Calculated properties

Crystal & Space group & System & observed & Method & Remark & Result \\
\hline
Re$_{2}$AuLiO$_{8}$ & I$\bar{4}$ & - & - & revPBE & doubtful: it includes the strain energy of another functional's geometry & formation energy -1.20 eV per atom \\
MnSi (manganese monosilicide) & Pm$\bar{3}$m & - & MnSi (P213): highest zone-centre phonon = 447 cm⁻¹ (single crystal, 288 K, Raman scattering) & MACE-MPA-0 (machine-learned potential) & without LO-TO splitting & highest zone-center phonon frequency 217 cm⁻¹ \\
MgZnW2O8 & P2 & - & - & GGA-PBEsol & - & mean electron effective mass 1.71 electron masses \\
GeTe & - & sheet, +1.5% biaxial strain in its plane & - & HSE06@PBE & - & electron affinity 3.23 eV \\
Cd3Mg4O7 & Imm2 & +0.5% uniaxial strain along [010] & - & LDA & - & hole mass (harmonic mean over directions) 1.325 m_e; energy relative to the unstrained cell 0.098 meV/atom; uniaxial stress, positive in tension 0.461 GPa \\
CrMoW$_{2}$N$_{4}$ & P$\bar{3}$m1 & -0.75% [11$\bar{2}$0] uniaxial strain & - & MACE-MPA-0 (machine-learned potential) & - & energy relative to the unstrained cell 0.799 meV/atom; uniaxial stress, positive in tension -3.576 GPa \\
InAg$_{3}$ & P$\bar{3}$m1 & ε$_{biax}$ = +2.4% in the (0001) plane, all other strains zero & - & WC & - & computed band gap 0.00 eV \\
BiK$_{2}$SbS$_{4}$ & C2/m & - & - & PBE0 & - & computed band gap 2.36 eV \\
Ta$_{5}$HfC$_{6}$ & C2/m & - & - & GGA-PBE & - & density of states within about 0.4 eV of the Fermi level 0.300 states/eV per atom \\
SnSi$_{2}$Ge$_{3}$ & Cm & - & - & GGA-PBE & - & lattice constant a 7.099 Å; lattice constant b 12.30 Å; lattice constant c 7.107 Å; density 4.456 g/cm³; mean distance to the nearest neighbour 2.458 Å; β of the conventional cell 109.4 ° \\
PdTiCu$_{2}$ & P4/mmm & - & - & GGA-PBEsol & doubtful & mean distance to the nearest neighbour 2.643 Å \\
ordered AlP$_{0.5}$Sb$_{0.5}$ & R3m & -2% [0001] uniaxial strain & - & GGA-PBE & - & mean transverse strain 0.441 % \\
VTiGe$_{2}$ & Cmmm & - & - & PET-OMat-S (machine-learned potential) & - & lowest optical phonon at the zone centre (negative if imaginary) -49.55 cm⁻¹ \\
MoSeTe & P$\bar{6}$m2 & - & - & SevenNet-l3i5+D3(BJ) (machine-learned potential) & - & volume 22.0 Å³ per atom \\
ordered AuGaS$_{0.5}$Se$_{1.5}$ & P3m1 & - & - & PBE+D3(BJ) & doubtful & density of states at the Fermi level 0.190 states/eV per atom \\
NbSeSCl2 & - & 2D sheet, on the lattice of NbSeSBr2 & - & PBE0@PBE & - & computed band gap 3.01 eV \\
GeSi2C2Sn & Cm & +1.5% biaxial strain in the (100) plane, other dimensions held & - & PET-OMat-S (machine-learned potential) & - & energy relative to the unstrained cell 5.971 meV/atom; mean in-plane stress, positive in tension 4.025 GPa \\
A15 CoV$_{3}$ & - & (001) plane strained biaxially by +1.6% & - & MEAM (force field) & - & volume 13.1 Å³ per atom \\
SiGe & P-6m2 & -1.5% biaxial strain in the (10-10) plane & - & Tersoff (force field) & - & volume 20.8 Å³ per atom \\
wurtzite CdO & P63mc & - & - & GGA-PBEsol & - & lowest optical phonon at the zone centre (negative if imaginary) 54.50 cm⁻¹ \\
SnPdRhMn & F$\bar{4}$3m & external pressure of 15 GPa & - & WC & - & volume 14.5 Å³ per atom \\
Ni$_{7}$Pt$_{2}$Fe$_{2}$Mn & Pmmm & - & - & revPBE & - & net magnetic moment 1.22 μB per atom \\
Ga$_{2}$InSb$_{3}$ & Imm2 & - & - & GGA-PBE & - & formation energy -0.15 eV per atom \\
TlLaMg & P$\bar{6}$2m & -1.6% [11$\bar{2}$0] uniaxial strain & - & PET-OMAD-S (machine-learned potential) & - & energy relative to the unstrained cell 1.238 meV/atom; uniaxial stress, positive in tension -0.932 GPa \\
IrCoNiAl3 & P3m1 & - & - & PET-OMat-S (machine-learned potential) & without LO-TO splitting & highest zone-center phonon frequency 359 cm⁻¹ \\
orthorhombic molybdenum digermanide & - & +1.2% [100] uniaxial strain & - & GGA-PBEsol & - & density of states within about 0.4 eV of the Fermi level 0.153 states/eV per atom; energy relative to the unstrained cell 1.743 meV/atom; uniaxial stress, positive in tension 3.014 GPa \\
CdSiN2 & P-6m2 & - & - & PBE+D2 & - & density of states within about 0.2 eV of the Fermi level 0.478 states/eV per atom; mean Fermi velocity 3.716 10⁵ m/s \\
TiNbGe2Si2 & F222 & - & - & PET-OMAD-S (machine-learned potential) & - & formation energy -0.56 eV per atom \\
fcc Sb & Fm-3m & - & - & LDA & - & density of states within about 0.2 eV of the Fermi level 0.688 states/eV per atom; mean Fermi velocity 13.98 10⁵ m/s \\
ordered Ba$_{0.5}$Sr$_{0.5}$TiO$_{3}$ & Fm$\bar{3}$m & (110) plane strained biaxially by -1.2% & - & LDA & - & density 5.902 g/cm³; mean distance to the nearest neighbour 2.097 Å; shortest distance from Ti to its first shell of neighbours 1.929 Å; longest distance from Ti to its first shell of neighbours 1.949 Å; strain normal to the (110) plane 0.769 % \\
TiHf2NbC4 & C2/m & +1.6% biaxial strain in the (100) plane & - & r2SCAN+rVV10 & - & computed band gap 0.00 eV \\
CuNi$_{4}$Co$_{3}$ & P4mm & +1% [100] uniaxial strain & - & PET-OMat-S (machine-learned potential) & - & volume 11.0 Å³ per atom \\